Simulation summary

Crystal & Symmetry & System & Method & Remark & Result & lab value \\
\hline
MoSSe & Pmma & neutral Se-site vacancy (V$_\text{Se}$), supercell size: 24 atoms & DD-PBE0 & - & calculated widest gap near the Fermi level 0.466 eV; calculated gap between filled and empty levels 0.466 eV & MoSSe (P3m1): optical gap 1.78 eV (film, 1 layer, 0 K, photoluminescence of the neutral exciton) \\
Ca2PdAl3 & P63/mmc & (10-10) surface, 14.5 Å film & r2SCAN & - & work function 2.93 eV & - \\
WIr2Rh & Amm2 & - & HSE12 & - & density of states within about 0.4 eV of the Fermi level 0.442 states/eV per atom & - \\
(010) BaI$_{2}$O$_{6}$ surface & C2/c & film 7.9 angstroms in thickness & r²SCAN+D3(BJ)-ATM & - & calculated smallest direct gap 3.985 eV & - \\
scandium orthoniobate (ScNbO$_{4}$) & C2/c & (010) face, film 15.7 angstroms in thickness & GAM & doubtful: it includes the strain energy of another functional's geometry & surface energy 0.74 J/m2 & - \\
BaSrZr2O6 & Imm2 & - & WC & doubtful & hole mass (harmonic mean over directions) 2.467 m_e & - \\
Hf$_{2}$SnS$_{4}$Se$_{2}$ & P$\bar{3}$m1 & P substitutional on Se (P$_\text{Se}$), sublattice concentration 1/8 & MN15-L & doubtful: the moment doesn't fit the electron count, so bands are partly filled on this k-mesh & net spin moment of the cell 0.778 μB; largest spin moment on one atom 0.181 μB & - \\
Hf2VC3 & I4/mmm & - & SevenNet-0 (machine-learned potential) & without LO-TO splitting & highest zone-center phonon 702 cm-1 & - \\
Hf$_{2}$Ni$_{9}$As & P4/mmm & - & r²SCAN+SOC & - & density of states within about 0.4 eV of the Fermi level 0.439 states/eV per atom & - \\
chalcopyrite CdSnSb$_{2}$ & - & - & WC & - & calculated band gap 0.00 eV & - \\
(11$\bar{2}$0) Ti$_{2}$GaN surface & R3m & film 5.9 angstroms in thickness & BEEF-vdW & - & density of states within about 0.2 eV of the Fermi level 0.743 states/eV per atom & - \\
NaInP & C2/m & neutral Na-site vacancy (V$_\text{Na}$), supercell size: 36 atoms & HSE06 & - & calculated widest gap near the Fermi level 0.910 eV; calculated gap between filled and empty levels 0.000 eV & - \\
Hf7TiC2N2 & Pmm2 & W substituting for Hf (site 4 of 5), 1 in 21 & HSE06 & - & density of states within about 0.4 eV of the Fermi level 0.345 states/eV per atom & - \\
double perovskite Sr$_{2}$InNbO$_{6}$ & P2$_{1}$/c & Ge substitutional on Nb (Ge$_\text{Nb}$), sublattice concentration 1/4 & PBEsol & - & net spin moment of the cell 1 μB; largest spin moment on one atom 0.149 μB & - \\
Cu2ZnSnSe4 & I-42m & W substituting for Sn, 1 in 4 & HSE06 & - & calculated widest gap near the Fermi level 0.426 eV; calculated gap between filled and empty levels 0.426 eV; net spin moment of the cell 2 μB; largest spin moment on one atom 1.477 μB & undoped Cu2ZnSnSe4 (kesterite, I-4): band gap 1.0 eV (approximate value) \\
MoReS$_{3}$Te & Pm & Sb substitutional on Mo (Sb$_\text{Mo}$) (3-fold site), sublattice concentration 1/4 & r2SCAN & - & density of states within about 0.4 eV of the Fermi level 0.323 states/eV per atom & - \\